Computed values

We ran r²SCAN on tetragonal Ni3Cd4 [I4/mmm] and found that its crystallographic density Dx is 9.475 g/cm^3, its ⟨dNN⟩ is 2.681 Å, its length of lattice vector a is 3.006 Å, its lattice parameter c is 24.27 Å and its mean Ni–neighbor distance (12 nearest neighbors) is 2.790 Å.
When orthorhombic Ba2Pt3PdGa4 [C222] is calculated with WC, the density of states N(E) averaged over approximately EF ± 0.4 eV is 0.538 states/eV per atom.
When tetragonal CaInN [P4/nmm] is calculated with optB88-vdW (remark: doubtful: it includes the strain energy of another functional's geometry), the E_form is -0.71 eV per atom.
We ran GGA-PBEsol on Sc substituting for U (site 1 of 4) in U4B3C5 [Pmm2] (25% Sc) and found that its density of states N(E) averaged over approximately EF ± 0.4 eV is 0.849 states/eV per atom.
When a neutral F-site vacancy (4-fold site) in tetragonal RbLi2F3 [I4/mmm] (supercell size: 30 atoms, reference: pure elements) is calculated with r²SCAN, the formation energy E_f is 7.20 eV.
We ran PET-OMat-S (machine-learned potential) on trigonal TiMn2O6 [P-31m] (remark: not the ground state; without LO-TO splitting) and found that its highest Γ-point phonon frequency is 707 cm⁻¹.
We ran r²SCAN on orthorhombic Ta5GaB2 [Fmmm] and found that its density of states N(E) averaged over approximately EF ± 0.4 eV is 0.426 states/eV per atom.
Measurements on undoped Zn2BiVO6 (P-1) find a band gap of 2.4 eV (powder, diffuse reflectance). When an As substitutional on O (site 1 of 6) in triclinic Zn2BiVO6 [P-1] (1-in-24 replacement) is calculated with DSH, the calculated largest gap near EF is 2.144 eV, the calculated occupied-unoccupied gap is 2.144 eV, the total spin moment ms of the cell is 1 Bohr magnetons and the largest atomic spin magnetic moment is 0.391 Bohr magnetons.
When a Hf substitutional on Zr (site 1 of 2) in hexagonal Zr4C2SbS [P-6m2] (1-in-16 replacement) is calculated with AM05, the density of states N(E) averaged over approximately EF ± 0.4 eV is 0.386 states/eV per atom.
We ran HSE12s on orthorhombic LaCo2Zn5 [Immm] and found that its calculated band-gap energy is 0.00 eV.
We ran r²SCAN on monoclinic InBNP [Cm] and found that its calculated band-gap energy is 0.00 eV.
When a neutral Ge interstitial in Ge5Si7 [P2] (48-atom cell, Ge-rich) is calculated with AM05 (remark: doubtful: it includes the strain energy of another functional's geometry), the formation energy E_f is 3.39 eV.